Simulation summary

NaH3N3C3O3Cl [No. 160], biaxially strained by -1.5% in the (0001) plane | LDA | volume 12 Å³/atom
W4Ru [No. 139] | r²SCAN | volume 16 Å³/atom
MgAu2Al [P4/mmm] | LDA | volume 16 Å³/atom
MgCdSeTe [I212121] | LDA | volume 29 Å³/atom
CuAl7 [No. 69] | r²SCAN | volume 15 Å³/atom
Ag3In2GaTe6 [C2] | r2SCAN+D3(BJ) | volume 32 Å³/atom
tetragonal WO3 [No. 130] | PBEsol | volume 14 Å³/atom; vs expt.: volume = 13.74 Å³/atom (diffraction)
BaSr3H4As4 [Imm2] | r²SCAN | volume 25 Å³/atom
ordered Cd0.5Hg0.25Zn0.25S [No. 160], under uniaxial strain of +3% in the [1-100] direction | r²SCAN | volume 24 Å³/atom
SnCdZn6Se8 [P-42m] | HSE06 | volume 26 Å³/atom
MgSiO3 [No. 155] | SCAN | volume 9 Å³/atom; vs expt.: MgSiO3 (Pbca): volume = 10.41 Å³/atom (diffraction)
Al3BP3As [Pmm2], -0.5% biaxial strain in the (001) plane | PBEsol | volume 18 Å³/atom
AcHgO6I [P312] | rVV10 | volume 16 Å³/atom
Pb2BeS3 [No. 71] | rVV10+SOC | volume 22 Å³/atom
ScLiSSe [No. 160] | r2SCAN-L | volume 21 Å³/atom
InSnCu4 [No. 216] | HISS | volume 15 Å³/atom